Calculated properties

Sb2Se2Te (#160), -1.2% uniaxial strain parallel to [1-100] by r2SCAN+D3(BJ) → average volume per atom 28.7 A^3/atom [measured: unstrained Sb2Se2Te (R3m): volume 28.79 Å³/atom (diffraction)]
ErNbAl4 (#216) by HSE06 → largest local spin magnetic moment μ_spin 3.060 μB
SrSn2 (#164) by r2SCAN → compression modulus 38 GPa
In2Al2N3P (#156) by HSE06 → lowest zone-center optical phonon frequency (negative if imaginary) 32.83 cm^-1
Na2PbGeSe4 (#8), under biaxial strain of +2.25% in the (010) plane by PBEsol → energy relative to the unstrained structure 2.458 meV atom⁻¹, mean in-plane stress σ∥ (positive = tensile) 0.717 GPa
TiNbCoSi2 (#119), at 5 gigapascals by LDA → total magnetic moment per atom 0.28 μ_B/atom
CaLiSn (#139) by HSE06 → lowest zone-center optical phonon frequency (negative if imaginary) 67.45 cm^-1
Ca4Bi6O13 (#38), at 5 gigapascals by HSE06 → lowest zone-center optical phonon frequency (negative if imaginary) 50.98 cm^-1
Rb2CdF6 (#225) by r2SCAN+SOC → E_form -2.09 eV per atom
Li3Te2 (P-3m1) by PBEsol+D3(BJ) → DOS within ~0.2 eV of EF 0.486 states/eV per atom
Ga7P3N3Sb (R3m) by r2SCAN → E_form -0.18 eV per atom
ilmenite-type ZnGeO3, under biaxial strain of -1.5% in the (11-20) plane by HSE06 → computed minimum direct energy gap 4.711 eV
AuSnSb (P3m1), at 1.5 GPa by MS-PBEl → DOS within ~0.2 eV of EF 0.417 states/eV per atom, mean Fermi velocity ⟨vF⟩ 11.63 10⁵ m/s
Pt2NiCuAl2 (#160) by AM05 → E_form -0.26 eV per atom
AgCuO2 (#47) by MACE-MPA-0 (machine-learned potential) → average volume per atom 13.3 A^3/atom [measured: AgCuO2 (R-3m): volume 12.39 Å³/atom (diffraction)]
W2MoSnC4 (#156) by AM05 → average volume per atom 12.9 A^3/atom
Sr4SnGeO8 (#12) by SG4 → me* 0.37 m₀
GeSi2 (#164), under biaxial strain of +3% in the (0001) plane by SCAN+rVV10 → energy relative to the unstrained structure 23.20 meV atom⁻¹, mean in-plane stress σ∥ (positive = tensile) 5.887 GPa
Mo3S3Se2Te (#8) by GW (G₀W₀@r2SCAN) → computed energy band gap 1.24 eV
SiC (#65), at 3 gigapascals by GFN1-xTB (tight binding) → lowest zone-center optical phonon frequency (negative if imaginary) 236.5 cm^-1
SbGaSO6 (#149) by r2SCAN → computed minimum direct energy gap 1.950 eV
GaAlAsSb (#160) by optB86b-vdW → computed energy band gap 0.00 eV
Ca3MgPBiI2 (Pm) by PET-MAD-S 1.6+D3(BJ) (machine-learned potential) → average volume per atom 31.1 A^3/atom
RaPtBr6 (#166) by PBEsol → computed minimum direct energy gap 0.696 eV